{"compound": "ilmenite-type MgSnO3", "space_group": "R-3, no. 148", "method": "a hybrid's calculation of manganese's light (HSE06 ΔSCF on r²SCAN+U's structure, scaled to measurement)", "Mn²⁺ emission energy [eV]": 1.967}
{"compound": "Mg6GeO8", "space_group": "Fm-3m, no. 225", "method": "a hybrid's calculation of manganese's light (HSE06 ΔSCF on r²SCAN+U's structure, scaled to measurement)", "Mn²⁺ emission energy [eV]": 1.653}
{"compound": "SrCaBe4N4", "space_group": "P-3m1, no. 164", "method": "a hybrid's calculation of manganese's light (HSE06 ΔSCF on r²SCAN+U's structure, scaled to measurement)", "Mn²⁺ emission energy [eV]": 1.632}
{"compound": "LiMgPO4", "space_group": "Pnma", "method": "a hybrid's calculation of manganese's light (HSE06 ΔSCF on r²SCAN+U's structure, scaled to measurement)", "Mn²⁺ emission energy [eV]": 1.919}
{"compound": "MgZr(SO4)3", "space_group": "R-3", "method": "a hybrid's calculation of manganese's light (HSE06 ΔSCF on r²SCAN+U's structure, scaled to measurement)", "Mn²⁺ emission energy [eV]": 2.119}
{"compound": "CdSiN2", "space_group": "Pna21", "method": "a hybrid's calculation of manganese's light (HSE06 ΔSCF on r²SCAN+U's structure, scaled to measurement)", "Mn²⁺ emission energy [eV]": 2.181}
{"compound": "Mg2Al2S5", "space_group": "P-3m1, no. 164", "method": "a hybrid's calculation of manganese's light (HSE06 ΔSCF on r²SCAN+U's structure, scaled to measurement)", "Mn²⁺ emission energy [eV]": 1.677}
{"compound": "Mg3MoN4", "space_group": "Pmn21", "method": "a hybrid's calculation of manganese's light (HSE06 ΔSCF on r²SCAN+U's structure, scaled to measurement)", "Mn²⁺ emission energy [eV]": 2.016}
{"compound": "corundum-type Mg4Nb2O9", "method": "a hybrid's calculation of manganese's light (HSE06 ΔSCF on r²SCAN+U's structure, scaled to measurement)", "Mn²⁺ emission energy [eV]": 1.364}
{"compound": "Zn3In2F8", "space_group": "C2/m, no. 12", "method": "a hybrid's calculation of manganese's light (HSE06 ΔSCF on r²SCAN+U's structure, scaled to measurement)", "Mn²⁺ emission energy [eV]": 2.051}
{"compound": "MgSbF5", "space_group": "P2_1/c, no. 14", "method": "a hybrid's calculation of manganese's light (HSE06 ΔSCF on r²SCAN+U's structure, scaled to measurement)", "Mn²⁺ emission energy [eV]": 2.168}
{"compound": "Zn5SeS4", "space_group": "I-4m2, no. 119", "method": "a hybrid's calculation of manganese's light (HSE06 ΔSCF on r²SCAN+U's structure, scaled to measurement)", "Mn²⁺ emission energy [eV]": 2.131}